Compound & Space group & System & Functional & Remark & Result & lab value \\
\hline
InTe & Fm-3m & - & PBE+D3 & without LO-TO splitting & highest Γ-point phonon frequency 81 1/cm & - \\
hexagonal As1 Cr1 Ni1 & #189 & under biaxial strain of -1.2% in the (0001) plane & LAK & - & DOS within ~0.2 eV of E$_F$ 0.252 states/eV per atom; degree of spin polarisation around E$_F$ 3.30 %; maximum local spin moment 3.381 μ_B & unstrained As1 Cr1 Ni1 (P-62m): ordered moment 1.25 μB (powder, for Cr, neutron diffraction) \\
TiOSe & F-43m & on the lattice of ZrOSe & DFT-PBEsol & without LO-TO splitting & highest Γ-point phonon frequency 213 1/cm & - \\
monoclinic ordered Sc$_{0.5}$In$_{0.25}$Al$_{0.25}$N & #12 & uniaxially strained by +0.8% along [100] & PET-OMat-S (machine-learned potential) & - & lowest ω$_{opt}$(Γ) (< 0 if imaginary) 137.7 1/cm & - \\
tetragonal ordered In$_{0.5}$Ga$_{0.5}$N & #115 & - & PBE0 & - & computed direct band gap 1.900 eV & In0.5Ga0.5N (alloy, wurtzite, P63mc): band gap 1.75 eV (film, 295 K, optical absorption) \\
orthorhombic silica (SiO$_2$) & #33 & - & DFT-PBE & - & compression modulus 19 GPa & SiO2 (amorphous, fused silica): bulk modulus 37 GPa (approximate value) \\
orthorhombic Bi1 Ga1 In3 P3 & #25 & - & PET-MAD-S 1.6 (machine-learned potential) & - & Hill-averaged shear modulus G$_H$ 29.00 GPa; aggregate Young's modulus Y (VRH) 74.47 GPa & - \\
trigonal C1 Hf5 N5 Nb1 & #156 & - & PET-OMat-S (machine-learned potential) & - & Hill-averaged shear modulus G$_H$ 145.0 GPa; aggregate Young's modulus Y (VRH) 365.5 GPa; elastic stiffness constant C$_{11}$ 438.7 GPa; elastic stiffness constant C$_{12}$ 151.1 GPa; elastic stiffness constant C$_{13}$ 176.7 GPa; elastic stiffness constant C$_{33}$ 405.1 GPa & - \\
monoclinic Bi1 Sb1 Se1 Te2 & #11 & uniaxially strained by +2.4% along [100] & PBE+D3(BJ) & - & cell length a 7.533 Å; cell length b 4.221 Å; c 10.11 Å; mass density 7.120 g/cm^3; average nearest-neighbor distance 3.000 Å; distance from tellurium to the closest atom in its first coordination shell 2.965 Å & - \\
cubic Co1 Mn1 Ni4 O8 & #216 & - & PBE+U & - & formation enthalpy -1.3 eV per atom & - \\
rhombohedral Al1 Bi1 O3 & #160 & under biaxial strain of -2.4% in the (0001) plane & MACE-MPA-0 (machine-learned potential) & - & strain energy 15.75 meV per atom; mean in-plane normal stress in the tension-positive convention -9.455 GPa & - \\
rhombohedral Ge3 N8 Zr3 & #146 & - & SevenNet-0 (machine-learned potential) & - & formation enthalpy -0.6 eV per atom & - \\